First-principles data

rhombohedral HgMn₄STe₄ (No. 160) by HSE12 (remark: not the ground state) -> volume 31 Å³/atom
tetragonal MgMnO₂ (No. 123) by PBEsol (remark: not the ground state) -> volume 10 Å³/atom
monoclinic Cu₂Ni₃Pt (No. 12) by r2SCAN -> magnetic moment 0.4 μB/atom
monoclinic PbRh₁₀Sn (No. 12), uniaxial [100] strain of +2%, laterally clamped by r2SCAN -> mean distance to the nearest neighbour 2.709 Å, shortest distance from Rh to its first shell of neighbours 2.665 Å, longest distance from Rh to its first shell of neighbours 2.842 Å
cubic Cu₄NbRu (No. 216) by LDA -> formation energy 0.0 eV/atom
rhombohedral CaO₃Zr (No. 161) by PET-OMAD-S (machine-learned potential) -> bulk modulus 146 GPa [lab value: CaO3Zr (Pnma): bulk modulus 154 GPa (high-pressure diffraction)]
cubic NSc, +1.5% strain applied along the [111] axis by LDA (remark: without LO-TO splitting) -> highest zone-center phonon 313 cm-1 [lab value: NSc (Fm-3m): highest zone-centre phonon 340.7 cm⁻¹ (film, spectroscopic ellipsometry)]
AuZn (P-6m2), on the lattice of AuAl by mBEEF (remark: doubtful) -> mean Fermi velocity 9.656 10⁵ m/s
HfMo2O8 (P-3m1), -2.4% biaxial strain in the (0001) plane by rVV10 -> energy relative to the unstrained cell 6.355 meV/atom, mean in-plane stress, positive in tension -2.618 GPa
orthorhombic Cu₂NiW (No. 47) by r2SCAN -> volume 12 Å³/atom
zinc-blende SZn, uniaxial [001] strain of +2%, laterally clamped by HISS -> theoretical band gap 3.8 eV [lab value: unstrained SZn (sphalerite, F-43m): band gap 3.6 eV]
tetragonal GeTi (No. 123) by HSE06 -> lowest optical phonon at the zone centre (negative if imaginary) 140.3 cm⁻¹
monoclinic As₄Ba₄InTl₃ (No. 8) by optPBE-vdW -> electron effective mass 0.38 m_e
InAl4PAs4 (R3m), -0.75% uniaxial strain along [0001] by HSE06 -> theoretical smallest direct gap 1.934 eV
hexagonal Ag₃Ti (No. 194), -2% isotropic strain within the (0001) plane by PBEsol -> density of states within about 0.2 eV of the Fermi level 1.081 states/eV per atom, spin polarisation near the Fermi level 25.84 %, largest spin moment on one atom 0.628 μB, energy relative to the unstrained cell 9.744 meV/atom, mean in-plane stress, positive in tension -4.988 GPa
monoclinic In₂SeTe (No. 8) by rVV10 (remark: doubtful: it relaxed to a cell whose proportions differ from the given one's by over 8%; without LO-TO splitting) -> highest zone-center phonon 187 cm-1
monoclinic AsAu₂Cs₃KP (No. 6) by r2SCAN+D3(BJ) (remark: doubtful: it includes the strain energy of another functional's geometry) -> formation energy -0.6 eV/atom
tetragonal Ba₂CsF₅ (No. 139) by PBEsol (remark: without LO-TO splitting) -> highest zone-center phonon 335 cm-1
triclinic Al₂K₂S₃Se (No. 1) by r2SCAN -> mean electronic relative permittivity 3.026, long-wavelength refractive index (mean over directions) 1.740
monoclinic O₈Ta₂W (No. 8), +1.5% isotropic strain within the (001) plane by r2SCAN -> energy relative to the unstrained cell 10.04 meV/atom, mean in-plane stress, positive in tension 7.732 GPa
orthorhombic B₄HfTa (No. 47) by r2SCAN+SOC -> density of states within about 0.2 eV of the Fermi level 0.226 states/eV per atom
tetragonal Co₂Cu₂NiPt (No. 123) by LDA -> magnetic moment 0.6 μB/atom
monoclinic LaTe₂ (No. 12), -0.75% strain applied along the [100] axis by PBEsol -> volume 36 Å³/atom [lab value: unstrained LaTe2 (P4/nmm): volume 31.74 Å³/atom (diffraction)]
rhombohedral H₆MnNa₃ (No. 148) by HSEsol -> lowest optical phonon at the zone centre (negative if imaginary) -53.53 cm⁻¹